crystal; space group; case; theory; remark; mean atomic volume [A^3/atom]; observed
ordered Ga0.25Al0.75As; I-42m; -; LDA; -; 22.3; -
ordered Mg0.5Zn0.5PbAs2; I-4; +2.4% uniaxial strain along [100]; PBEsol; -; 27.8; -
AlB2P3; P3m1; -; r2SCAN; -; 14.4; -
Ru2PdPtO8; Immm; -; r2SCAN; -; 10.6; -
ordered TiGe0.5Si1.5; C2; -; r2SCAN; -; 14.4; -
MgZn2Te3; Cmc21; -; PET-OMat-S (machine-learned potential); -; 31.2; -
Ta3AgAu2; C2/m; -; HSEsol; -; 16.9; -
V3W5; Im-3m; -; LDA; -; 14.3; -
In3BN3P; P3m1; -1% biaxial strain in the (11-20) plane; r2SCAN+SOC; -; 14.6; -
ordered Cd0.25Hg0.75Se; Pm-3m; -; r2SCAN; -; 23.5; -
NbIrRhPt; Pmmm; -; MACE-MPA-0 (machine-learned potential); -; 15.3; -
GaAlNP; P3m1; -; PBEsol; -; 15.1; -
Ti2WB6; R-3m; -; HISS; -; 8.3; -
NaBC; P63/mmc; -3% biaxial strain in the (0001) plane; r2SCAN+D3(BJ)-ATM; -; 8.8; -
Mg2Pb3S5; R-3m; -; OFR2; -; 22.3; -
Co2Pt3Cu; P4/mmm; -; HSE06; -; 14.0; -
Sr2Y; R-3m; -; r2SCAN+SOC; -; 46.0; -
MgGaAl; I4mm; -; PBEsol; -; 18.2; -
CuGaW2O6; R3; -; MS-PBEl; -; 10.7; -
Hf2CoCuGe2; P3m1; -; MACE-MPA-0 (machine-learned potential); -; 16.0; -
Ag5H4F; C2/m; -; PBEsol; -; 11.0; -
ordered In0.6Al0.4P; I-4m2; -; LDA; -; 22.7; -
CuHgAs; P63mc; -; HSE06; doubtful: it relaxed to a cell whose proportions differ from the given one's by over 8%; 21.5; -
Kr; Pm-3n; at 1.5 GPa; LDA; -; 34.4; -
Cd4Al; Immm; -; SevenNet-l3i5 (machine-learned potential); doubtful: it relaxed to a cell whose proportions differ from the given one's by over 8%; 22.0; -
cubic perovskite BaRuO3; -; -; OFR2; doubtful; 12.7; BaRuO3 (R-3m): volume 13.78 Å³/atom (diffraction)
ordered Hg0.5Zn0.5Te; P-4m2; +3% biaxial strain in the (001) plane; PET-OMat-S (machine-learned potential); -; 33.8; -
RhNiZn2; P4/mmm; -; vdW-DF3-opt2; -; 12.6; -
ordered Ba0.8Sr0.2Te; R-3m; +1.2% uniaxial strain along [0001]; r2SCAN; -; 42.9; -
B20 NiSi; P213; -2.4% uniaxial strain along [001]; PBEsol; -; 11.1; unstrained NiSi (Pnma): volume 12.15 Å³/atom (diffraction)
HfTaO4; I4_1md; -; PET-OMat-S (machine-learned potential); -; 12.4; -
Pt3Rh; Cmmm; -; LDA; -; 14.4; -